First-principles data

Ge2O (P-3m1) was studied in HISS, where its DOS within ~0.2 eV of EF equals 0.259 states/eV per atom and its ⟨vF⟩ equals 12.18 10⁵ m/s.
Zr2CTe (P63/mmc) was studied in PBEsol, where its DOS within ~0.2 eV of EF equals 0.249 states/eV per atom, its modulus of rigidity (Hill average) equals 101.1 GPa, its E_VRH equals 247.3 GPa, its c11 equals 260.5 GPa, its c12 equals 78.36 GPa and its c13 equals 96.02 GPa.
Within HISS, La4CSeS2 (P2/m) is found to have a DOS within ~0.2 eV of EF of 0.263 states/eV per atom.
Zr5Co (P4/mmm) (on the lattice of Ti5Co) was studied in LDA (VWN), where its DOS within ~0.2 eV of EF equals 0.897 states/eV per atom.
FeAl (Cmcm) was studied in vdW-DF-C09, where its DOS within ~0.2 eV of EF equals 0.635 states/eV per atom, its ⟨vF⟩ equals 3.246 10⁵ m/s, its spin polarization near the Fermi level equals -36.17 % and its maximum spin magnetic moment on a single atom equals 1.813 μ_B. As measured, FeAl (Pm-3m) has an ordered moment of 0 μB (for Fe).
Within r2SCAN, RuNiP (P-62m) is found to have a DOS within ~0.2 eV of EF of 0.737 states/eV per atom.
PtCu5 (P-62m) was studied in HSE06, where its DOS within ~0.2 eV of EF equals 0.296 states/eV per atom.
Within optB86b-vdW, MgYCu3Ag (R3m) is found to have a DOS within ~0.2 eV of EF of 0.461 states/eV per atom.
TaMo3 (P4/nmm) was studied in r2SCAN, where its DOS within ~0.2 eV of EF equals 0.394 states/eV per atom.
SrRh2B2N (I4/mmm) was studied in HSE06, where its DOS within ~0.2 eV of EF equals 0.138 states/eV per atom, its modulus of rigidity (Hill average) equals 71.88 GPa, its E_VRH equals 191.4 GPa, its c11 equals 234.7 GPa, its c12 equals 190.5 GPa and its c13 equals 125.0 GPa.
Within r2SCAN, Pt (P63/mmc) is found to have a DOS within ~0.2 eV of EF of 1.663 states/eV per atom, a ⟨vF⟩ of 3.555 10⁵ m/s and an energy relative to fcc of 31.49 meV/atom.
Within optB86b-vdW, BaCu2Al (R-3m) (+0.75% uniaxial strain along [0001]) is found to have a DOS within ~0.2 eV of EF of 0.522 states/eV per atom and a ⟨vF⟩ of 5.683 10⁵ m/s.
Heusler ScCo2Sn was studied in PBEsol, where its DOS within ~0.2 eV of EF equals 0.386 states/eV per atom, its ⟨vF⟩ equals 4.056 10⁵ m/s, its spin polarization near the Fermi level equals 76.50 % and its maximum spin magnetic moment on a single atom equals 0.627 μ_B. In the lab, it shows an ordered moment of 0.55 μB (for Co, magnetization at 5 K).
VRuPtAu (Pmmm) (+1.5% biaxial strain in the (100) plane) was studied in SOGGA, where its DOS within ~0.2 eV of EF equals 0.980 states/eV per atom, its ⟨vF⟩ equals 2.735 10⁵ m/s, its spin polarization near the Fermi level equals 47.26 %, its maximum spin magnetic moment on a single atom equals 0.800 μ_B, its E_strain equals 6.433 meV/atom and its average in-plane stress (tensile positive) equals 4.828 GPa.
Pt7Al (Fm-3m) (fixed Ir7Al cell) was studied in r2SCAN (remark: doubtful), where its DOS within ~0.2 eV of EF equals 0.937 states/eV per atom.
Within r2SCAN, Zr6GaSi (Pm-3) (fixed Nb6GaSi cell) is found to have a DOS within ~0.2 eV of EF of 1.151 states/eV per atom.
Within AM05, V2MoAu (P4/mmm) is found to have a DOS within ~0.2 eV of EF of 1.107 states/eV per atom and a ⟨vF⟩ of 2.700 10⁵ m/s.
Within PBEsol, Ta2Pb2CGe3 (Pmm2) is found to have a DOS within ~0.2 eV of EF of 0.459 states/eV per atom.
SrScAu2Ga2 (P-3m1) (fixed SrYAu2Ga2 cell) was studied in HSE06, where its DOS within ~0.2 eV of EF equals 0.347 states/eV per atom.
Within LDA, HfTi3Zn2 (P4mm) (on the lattice of HfTi3Cu2) is found to have a DOS within ~0.2 eV of EF of 1.014 states/eV per atom.
Within PBEsol, La2Rh2Sb (Immm) is found to have a DOS within ~0.2 eV of EF of 0.531 states/eV per atom, a modulus of rigidity (Hill average) of 25.75 GPa, an E_VRH of 71.34 GPa, a polarization-averaged intraband plasma energy of 3.352 eV, a direction-averaged ρλ of 20.45 10⁻¹⁶ Ω m² and a Hill-averaged Poisson ratio of 0.385.
Y2CuNi (P4/mmm) was studied in rev-vdW-DF2, where its DOS within ~0.2 eV of EF equals 0.743 states/eV per atom.
SnSi2Ge3 (P3m1) (-0.5% (0001) biaxial strain) was studied in MS0, where its DOS within ~0.2 eV of EF equals 0.019 states/eV per atom, its E_strain equals 0.858 meV/atom and its average in-plane stress (tensile positive) equals -1.003 GPa.
Within rVV10, SbO2At (Cmcm) (+1% (001) biaxial strain) (remark: doubtful) is found to have a DOS within ~0.2 eV of EF of 0.538 states/eV per atom.
LaAuGa2Al4 (P4/mmm) was studied in HSE06, where its DOS within ~0.2 eV of EF equals 0.197 states/eV per atom, its modulus of rigidity (Hill average) equals 45.09 GPa, its E_VRH equals 115.7 GPa, its c11 equals 121.4 GPa, its c12 equals 73.33 GPa and its c13 equals 63.41 GPa.
CoGeN2 (P63/mmc) was studied in SCAN, where its DOS within ~0.2 eV of EF equals 0.635 states/eV per atom.
Within LDA, AgCuPS4 (I-4) (-4.5% (001) biaxial strain) is found to have a DOS within ~0.2 eV of EF of 0.840 states/eV per atom, an E_strain of 2.866 meV/atom and an average in-plane stress (tensile positive) of -0.265 GPa.
Within rev-vdW-DF2, rutile VO2 (P42/mnm) (-0.75% biaxial strain in the (110) plane) is found to have a DOS within ~0.2 eV of EF of 0.515 states/eV per atom, a spin polarization near the Fermi level of 84.08 % and a maximum spin magnetic moment on a single atom of 1.031 μ_B.
Within r2SCAN, Ti2CGe MAX phase (P63/mmc) is found to have a DOS within ~0.2 eV of EF of 0.386 states/eV per atom.
Within HSE06, La7In (Fm-3m) (+1.5% [110] uniaxial strain) is found to have a DOS within ~0.2 eV of EF of 1.129 states/eV per atom, an E_strain of 0.366 meV/atom and a uniaxial stress (tension positive) of 0.362 GPa.
Within LDA, Pd2Ag2Zn (I4/mmm) is found to have a DOS within ~0.2 eV of EF of 0.233 states/eV per atom.
V2MoN3 (R32) (fixed Ta2MoN3 cell) was studied in LDA, where its DOS within ~0.2 eV of EF equals 0.528 states/eV per atom.